Calculated properties

cadmium difluoride, nanosheet, uniaxial ε = +0.8% along the shortest lattice translation
functional: DFT-PBE
lowest optical phonon at the zone centre (negative if imaginary): 225.8 cm⁻¹

InCl (Cmcm), +2.4% uniaxial strain along [010], other dimensions held
functional: DFT-PBEsol
energy relative to the unstrained cell: 1.185 meV/atom
uniaxial stress, positive in tension: 0.638 GPa

AgLiTaNbO₆ (R3, No. 146), in the NaLiTaNbO₆ lattice
functional: DFT-PBEsol
hole mass (harmonic mean over directions): 2.059 m_e

VSiC₂ (R3m, No. 160)
functional: DFT-PBE
volume: 11.1 Å³/atom

AgCrS2 (R-3m)
functional: DFT-PBE
largest spin moment on one atom: 2.761 μB
observed: AgCrS2 (R3m): ordered moment = 2.66 μB (for Cr, 1.5 K, neutron powder diffraction)

In₈N₇P (Cm, No. 8)
functional: GFN1-xTB (tight binding)
volume: 18.5 Å³/atom

yttrium(III) hydride (Fm3̄m, No. 225), (001) in-plane biaxial strain of +2.4%, no out-of-plane cell relaxation
functional: DFT-r2SCAN
energy relative to the unstrained cell: 5.797 meV/atom
mean in-plane stress, positive in tension: 4.338 GPa

α-Hg₃S₂Cl₂, under 2 GPa pressure
functional: PET-OMAD-S (machine-learned potential)
volume: 24.1 Å³/atom
observed: Hg3S2Cl2 (I213) at ambient pressure: volume = 25.60 Å³/atom (diffraction)

ReSSe (P3̄m1, No. 164), in the WSSe lattice
functional: optB88-vdW
density of states within about 0.2 eV of the Fermi level: 0.866 states/eV per atom

Ge₅Si (P3m1, No. 156)
functional: Tersoff (force field)
volume: 22.2 Å³/atom

In2O3 (P-3m1)
functional: SevenNet-0 (machine-learned potential)
volume: 13.2 Å³/atom
observed: In2O3 (R-3c): volume = 12.61 Å³/atom (diffraction)

Sc2Al2Sn (P4/mbm)
functional: PET-OMat-S (machine-learned potential)
elastic constant C44: 56.66 GPa
Poisson's ratio (Hill average): 0.343